Pb4GeS4Se (R3m) by PET-OMat-S (machine-learned potential) -> formation energy -0.47 eV/atom
Ba4CoAu (C2/m) by DFT-HSE06 -> volume 46.0 Å³/atom
Ni3Pd3Ga2 (Pmmm) by DFT-PBEsol -> longitudinal speed of sound in a polycrystal 5.213 km/s, transverse speed of sound in a polycrystal 2.516 km/s, elastic Debye temperature 360.4 K
Sr2Te3 (P-1) by MGGAC -> mean electron effective mass 0.25 m_e
MgLa3O (Pm-3m), at 0.5 GPa by DFT-r2SCAN -> volume 26.7 Å³/atom
YHfCoGe2 (I-4m2) by DFT-PBEsol -> volume 18.1 Å³/atom
TiSSe4O12 (P-1) by DFT-PBEsol -> volume 13.7 Å³/atom
Ti2Cu3 (P4/nmm), +1.2% biaxial strain in the (001) plane by HLE17 -> net magnetic moment 0.17 μB/atom
SrPbBi4O8 (Cm), at the lattice parameters of BaSrBi4O8 by TASK -> mean electron effective mass 0.51 m_e
Ga (Pm-3n) by DFT-PBEsol -> computed band gap 0.00 eV; vs measured: Ga (Cmce): band gap = 0 eV (a metal, no gap)
Cu4CoSi2S7 (C2) by PBEsol+SOC (remark: not the ground state) -> largest spin moment on one atom 2.120 μB, largest orbital moment on one atom, in size 0.176 μB
Ti2NiZn5 (I4/mmm), +1% biaxial strain in the (110) plane, other dimensions held by DFT-r2SCAN -> density of states within about 0.2 eV of the Fermi level 0.662 states/eV per atom, energy relative to the unstrained cell 2.241 meV/atom, mean in-plane stress, positive in tension 2.544 GPa
Ca3In2O6 (I4/mmm) by DFT-HSE06 -> computed band gap 2.36 eV
Ba2NbMoO6 (Fm-3m), at 10 GPa by DFT (LDA) (remark: not the ground state) -> largest spin moment on one atom 0.000 μB
ZnAl2O4 spinel (Fd-3m), +1% uniaxial strain along [110] by vdW-DF3-opt1 -> computed band gap 3.96 eV
Mn2Cr3GaS8 (R-3m) by MACE-MPA-0 (machine-learned potential) (remark: not the ground state) -> volume 19.1 Å³/atom